[r²SCAN] rhombohedral double perovskite TaBiBa2O6: computed bandgap energy = 2.90 eV; vs measured: TaBiBa2O6 (R-3): band gap 3.2 eV (film, 40 nm, optical absorption)
[GGA-PBEsol] CuAl3P2Se2 (space group P-4m2): heat of formation = -0.58 eV/atom
[GGA-PBEsol] orthorhombic ZnCr3 (space group Cmmm, No. 65): polycrystalline shear wave velocity = 3.300 km s⁻¹, Debye temperature Θ_D from the average sound velocity = 485.7 K
[GAM] Ag2ZnSiO4 (space group C2/m): electron band mass = 0.32 m₀
[HSE] orthorhombic PtFeBaP2 (space group F222, No. 22), [110] axis strained uniaxially by -4.5% (remark: doubtful: it relaxed to a cell whose proportions differ from the given one's by over 8%): DOS within ~0.4 eV of E_F = 0.386 states/eV per atom, largest on-site spin moment = 3.229 μB, strain energy per atom = 9.171 meV per atom, σ_uniaxial (tensile > 0) = -2.957 GPa
[PET-OMat-S (machine-learned potential)] open-framework elemental silicon (Si24), [001] axis strained uniaxially by +0.8%: strain energy per atom = 0.509 meV per atom, σ_uniaxial (tensile > 0) = 0.944 GPa
[HSE06+D3] monoclinic C18H10F2N2 (space group P21/c, No. 14) (remark: doubtful: two programs disagree under rVV10): length of lattice vector c = 7.841 angstrom
[HSE06+D3] cubic germanium(IV) fluoride (space group I-43m, No. 217), at a pressure of 1 GPa (remark: doubtful: two programs disagree under rev-vdW-DF2): mean atomic volume = 15.0 Å3/atom; vs measured: GeF4 (I-43m) at ambient pressure: volume 16.50 Å³/atom (diffraction)